Calculated properties

Compound  Symmetry  System  expt.  Theory  Remark  Result
rhombohedral MoRuCoSi₃  R3m, rhombohedral  W_{Mo} center (4-fold site), 1 in 6  -  optB88-vdW  -  electronic DOS in a window of about ±0.4 eV centered on the Fermi energy 0.360 states/eV per atom
rhombohedral Ag₅Al₃ (112̄0)  R3m, rhombohedral  7.3 Å film  -  r²SCAN+D3(BJ)-ATM  -  vacuum work function 4.27 eV
Ba3CaRu2O9  P63/mmc  Bi substituting for Ru, 1 in 4  -  PBEsol  not the ground state  substitution energy E_sub 1.03 eV
orthorhombic MgPd₂Au₅  Pbam, orthorhombic  -  -  MS-B86bl  -  electronic DOS in a window of about ±0.4 eV centered on the Fermi energy 0.290 states/eV per atom
monoclinic BeCuGaSe₃  Cm, monoclinic  -  -  TASK  doubtful  directionally averaged hole effective mass (harmonic mean) 1.006 m_e
tetragonal Sc₃Cu₂Zn  P4/mmm, tetragonal  Pd_{Cu} center, 12.5% Pd  -  r2SCAN  -  unit-cell parameter a 3.264 angstrom; length of lattice vector c 9.931 angstrom; avg. dopant–NN distance (8 neighbors) 2.829 angstrom; relative change in mean atomic volume 0.527 %
tetragonal ZrPtPd₂  P4/mmm, tetragonal  Ti_{Zr} center, 1 in 8  -  r2SCAN  -  unit-cell parameter a 3.971 angstrom; length of lattice vector c 4.039 angstrom; avg. dopant–NN distance (12 neighbors) 2.793 angstrom; relative change in mean atomic volume -0.921 %
tetragonal YRu₂Ge₂ (100)  I4/mmm, tetragonal  6.3 Å film  -  HSE06  doubtful: it includes the strain energy of another functional's geometry  γ_surf 2.15 J/m2
tetragonal MgHg₂Zn₂Te₅  I4̄m2, tetragonal  Al_{Mg} center, 1 in 5  -  GAM  doubtful: it includes the strain energy of another functional's geometry  substitution energy E_sub 1.56 eV
NiAs-type niobium monosulfide (112̄0)  -  9.8 Å film  -  SG4  -  calculated E_g 0.00 eV
ZrTi2N3  P-3m1  Hf substituting for Zr, 1 in 8  -  mBEEF  doubtful: it includes the strain energy of another functional's geometry  substitution energy E_sub -0.06 eV
trigonal SrCu₂Se₂  P3̄m1, trigonal  V_{Sr}⁰ center, 45-atom cell  -  mTASK  -  calculated maximum bandgap in the neighbourhood of the Fermi energy 1.901 eV; calculated energy of the lowest unoccupied state relative to the highest occupied state 0.000 eV
MoTe2  P63mc  sheet, 2 layers  MoTe2 (P63/mmc): electron affinity = 4.14 eV (film, 5.6 nm, UPS valence edge combined with the Tauc gap)  MS1  -  electron affinity χ 3.86 eV
trigonal NiAgCu₂Al₆ (112̄0)  P3m1, trigonal  4.1 Å film  -  r²SCAN+rVV10  -  vacuum work function 4.60 eV
rhombohedral Sc₆ReO₁₂  R3̄, rhombohedral  Heᵢ⁰ center, 38-atom cell  -  HSE06  -  calculated maximum bandgap in the neighbourhood of the Fermi energy 1.809 eV; calculated energy of the lowest unoccupied state relative to the highest occupied state 1.596 eV; total spin magnetic moment of the cell 2 Bohr magnetons; largest local spin magnetic moment μ_spin 0.544 Bohr magnetons
FeCu2Al4  I4/mmm  (101) surface, 3.8 Å film  -  HSE06  -  calculated E_g 0.00 eV